Crystal & Space group & System & measured & Functional & Remark & Calculated bandgap [eV] \\
\hline
AlGa₃P₂As₂ & No. 6 & - & - & rev-vdW-DF2 & - & 0.82 \\
CrTiCl₆ & No. 5 & - & - & rev-vdW-DF2 & doubtful: the gap is so narrow that the bands may be crossed or inverted & 0.05 \\
WHfO₅ & No. 6 & - & - & PBEsol & - & 0.34 \\
HfSiTe & P4/nmm & - & - & WC & - & 0.00 \\
SnPbO₂ & No. 74 & - & - & PBE0@PBE & - & 1.76 \\
GaSb & P4/mmm & (110) surface, 5.8 Å film & bulk GaSb (F-43m): band gap 0.73 eV (298 K) & PBEsol+D3(BJ) & - & 0.00 \\
(11-20) WC-type niobium mononitride surface & - & d_slab = 4.4 Å & bulk NbN (δ, cubic, Fm-3m): band gap 0 eV (a metal, no gap) & PBE & - & 0.00 \\
(11-20) ZnMgSSe surface & No. 156 & d_slab = 8.1 Å & - & HSE06@PBE & - & 3.56 \\
GaIn3O6 & R3 & - & - & HSE06 & - & 2.97 \\
Y2InAlO6 & R3 & - & - & PBE & - & 3.48 \\
VTiHfN₃ & No. 156 & - & - & r²SCAN+rVV10 & doubtful & 0.00 \\
C40 moly disilicide & - & - & - & HSE06 & - & 0.56 \\
WCu₂P₂Cl₂ & No. 42 & ultrathin sheet, layer count 1 & - & PBE0 & - & 2.28 \\
Cd2SSe & P3m1 & - & - & HSE06@PBE & - & 1.61 \\
AuCu3-type In₃Y & No. 221 & - & band gap 0 eV (a metal, no gap) & rVV10 & - & 0.00 \\
t-zirconium oxide & - & - & band gap 5.8 eV (tetragonal) & LDA & - & 3.80 \\
MoZrSe₂Te₂ & No. 8 & ultrathin sheet, layer count 1 & - & LDA & - & 0.00 \\
bismuth oxyselenide & No. 139 & - & - & GLLB-SC & - & 1.72 \\
GaIn₂AlO₆ & No. 146 & - & - & HSE06@PBE & - & 3.76 \\
FeCo3 & P4/mmm & - & - & PBE & - & 0.00 \\
Cu2CdTiS4 & I-42m & (100) surface, 8.2 Å film & - & r2SCAN & - & 0.70 \\
SnS2 & Fdd2 & - & SnS2 (P-3m1): band gap 2.1 eV (n-type) & HSE06 & - & 2.97 \\
(1 1 0) chalcopyrite copper aluminum telluride surface & - & d_slab = 8.6 Å & bulk CuAlTe2 (I-42d): band gap 2.06 eV (approximate) & PBEsol+D3 & - & 0.95 \\
(1 1 0) rock salt sodium bromide surface & No. 225 & d_slab = 10.5 Å & bulk NaBr (Fm-3m): band gap 7.1 eV & AM05 & - & 3.84 \\